With rev-vdW-DF2, we obtain for MoSeTe in P-6m2 (P-6m2 order with 7% unlike pairs) a CBM effective mass of 0.64 m0.

With DFT (PBEsol), we obtain for L12 PdFe3 (remark: doubtful) a mean carrier speed at the Fermi energy of 2.933 10⁵ m/s.

With SevenNet-l3i5 (machine-learned potential), we obtain for cubic zirconium mononitride (P = 7.5 GPa) an average volume per atom of 11.9 Å3/atom. Experimentally, ZrN (Fm-3m) at ambient pressure has a volume of 11.99 Å³/atom (diffraction).

Calculations on CuGe2SnO5 in P3m1, No. 156 with rev-vdW-DF2 yield an average volume per atom of 14.8 Å3/atom.

With SCAN, we obtain for a nanosheet of SnSe2 (tin(IV) selenide) a valence band maximum below the vacuum level of 6.26 eV.

With DFT (PBEsol), we obtain for GaScO3 in C2/m, No. 12 (in the LuGaO3 lattice) a CBM effective mass of 0.40 m0.

With PET-OMAD-S (machine-learned potential), we obtain for HfZr2NbO8 in P-4m2 (-1.5% biaxial strain in the (001) plane) an average volume per atom of 10.6 Å3/atom.

With RPBE, we obtain for GaSc3C in Pm-3m, No. 221 an E_form of -0.71 eV atom⁻¹.

With DFT (PBE), we obtain for Bi3Sr4 in I-43d, No. 220 (+1.2% shear, axes [110] and [001]) an average nearest-neighbor distance of 3.411 Å, a d_min(Bi–first shell) of 3.410 Å and a longest Bi–X distance (X = first-shell neighbor) of 3.680 Å.

Calculations on AlCuLi2As2 in R3m, No. 160 (P = 10 GPa) with vdW-DF-cx yield an average volume per atom of 15.2 Å3/atom.

With DFT (PBEsol), we obtain for Ge2Si3C5 in P3m1 (-1.5% biaxial strain in the (0001) plane) an average volume per atom of 10.8 Å3/atom.

Calculations on LaFeCrO4 in R3m (on the lattice of LuFeCrO4) with MS2 yield a mean density of states in a window of roughly ±0.2 eV centred on E_F of 0.227 states/eV per atom, a spin polarization P close to the Fermi level of 99.99 % and a max. atomic spin moment m_s of 3.068 μ_B.